DFT results

Crystal; Space group; Case; Theory; Remark; Result; experimental value
SnSiO4; P2_1, monoclinic; +1.5% uniaxial strain along [001]; MACE-MPA-0 (machine-learned potential); -; volume 18.9 Å³/atom; -
InGaPAs; P3m1, trigonal; +2% biaxial strain in the (0001) plane; DFT-PBE; -; "lattice constant a 4.207 Å; lattice constant c 13.53 Å; density 4.651 g/cm³; mean distance to the nearest neighbour 2.513 Å; shortest distance from In to its first shell of neighbours 2.576 Å; longest distance from In to its first shell of neighbours 2.682 Å"; -
Cs2FeCl4; I4/mmm, tetragonal; -; DFT-PBEsol; -; "density of states at the Fermi level 0.933 states/eV per atom; spin polarisation near the Fermi level -100 %; largest spin moment on one atom 3.414 μB"; -
Cs4MgAs2Cl12; R-3m, rhombohedral; -; SevenNet-0 (machine-learned potential); -; lowest optical phonon at the zone centre (negative if imaginary) 22.35 cm⁻¹; -
Ta2CrC3; Immm, orthorhombic; -2% biaxial strain in the (001) plane; MACE-MPA-0 (machine-learned potential); -; volume 10.1 Å³/atom; -
indium(II) telluride (InTe); -; sheet, +2% biaxial strain in its plane; HSE03; -; ionization potential 5.65 eV; -
PdSeS; Pca21; +1.5% biaxial strain in the (010) plane; rev-vdW-DF2; doubtful; energy relative to the unstrained cell 3.176 meV/atom; -
B6N5Sb; P-62m, hexagonal; -; DFT (LDA); -; formation energy -0.56 eV/atom; -
NbVW2; P2/m, monoclinic; P2/m order with 75% unlike pairs; SevenNet-l3i5 (machine-learned potential); -; energy relative to the P2/m order with 50% unlike pairs -6.638 meV/atom; -
ZrMn4Al8; I4/mmm, tetragonal; -; DFT (r2SCAN); -; "lattice constant a 8.639 Å; lattice constant c 4.839 Å; density 4.844 g/cm³; mean distance to the nearest neighbour 2.538 Å; shortest distance from Zr to its first shell of neighbours 2.947 Å; longest distance from Zr to its first shell of neighbours 3.285 Å"; -
sodium indate (NaInO2); R-3m, rhombohedral; at 20 GPa; DFT-PBEsol; -; computed smallest direct gap 2.785 eV; NaInO2 (R-3m) at ambient pressure: band gap 3.9 eV (powder)
Ba2PbWO6; I4/m; -; SevenNet-0 (machine-learned potential); -; volume 16.8 Å³/atom; -
KLaTi2O6; P4/mmm, tetragonal; -1.5% uniaxial strain along [100]; PET-OMat-S (machine-learned potential); -; volume 12.1 Å³/atom; -
KBiO2; R-3m, rhombohedral; -; DFT-PBE; -; hole mass (harmonic mean over directions) 2.198 m_e; -
Ga3PAs2; P3m1, trigonal; -; HSE06@PBE; -; computed band gap 1.29 eV; -
ZrSiO4; P321; -; DFT (r2SCAN); -; computed smallest direct gap 5.153 eV; -
PbFCl-type barium hydride bromide; -; on the lattice of BaFBr; DFT-PBE; -; static dielectric constant 10.2; -
Cd2SSe; -; sheet; HSE03; doubtful; ionization potential 5.21 eV; -
alpha-Sn; Fd-3m; -; DFT (r2SCAN); -; volume 35.3 Å³/atom; volume 34.19 Å³/atom (diffraction)
Sc2GaAlO6; Cm; -; HSEsol; -; computed smallest direct gap 4.507 eV; -
luzonite-type InGa3P4; P-43m; -; SCAN; -; computed band gap 1.57 eV; -
Cu4InAu3Sn4; P4mm, tetragonal; +0.8% biaxial strain in the (001) plane; DFT-PBE; -; computed band gap 0.00 eV; -
half-Heusler LuNiBi; -; -; DFT-PBEsol; -; "density 11.73 g/cm³; mean distance to the nearest neighbour 2.730 Å; lattice constant a 6.304 Å; mean distance from the Bi site to its 4 nearest neighbours 2.730 Å"; a = 6.335 Å (polycrystal, powder X-ray diffraction)
MnP-type iron(III) phosphide; Pnma, orthorhombic; -; SevenNet-0 (machine-learned potential); doubtful: it relaxed to a cell whose proportions differ from the given one's by over 8%; volume 11.4 Å³/atom; volume 11.80 Å³/atom (diffraction)
Hf2CN; R-3m; +1% biaxial strain in the (0001) plane; DFT-PBEsol; -; volume 12.0 Å³/atom; -
NaIn; R-3m; -; MACE-MPA-0 (machine-learned potential); -; volume 28.1 Å³/atom; NaIn (Fd-3m): volume 24.63 Å³/atom (diffraction)
disodium tetrasulfide (NaS2); P-3m1, trigonal; -; PBE+D3(BJ); -; volume 18.6 Å³/atom; NaS2 (I-42d): volume 22.62 Å³/atom (diffraction)
Sc3InAl4N8; R-3m, rhombohedral; on the lattice of Sc3GaAl4N8; DFT-PBE; -; computed smallest direct gap 1.383 eV; -
Pb2ZrSnO6; P4/mmm, tetragonal; -; SevenNet-0 (machine-learned potential); -; volume 14.5 Å³/atom; -
PtPdSi2; Pmc2_1, orthorhombic; -; DFT (LDA); -; volume 14.6 Å³/atom; -
Mg3ZnO4; Cmmm, orthorhombic; -; DFT-PBE; -; static dielectric constant 13.7; -
TaNb2VO10; Pm, monoclinic; -; DFT-PBEsol; -; hole mass (harmonic mean over directions) 2.267 m_e; -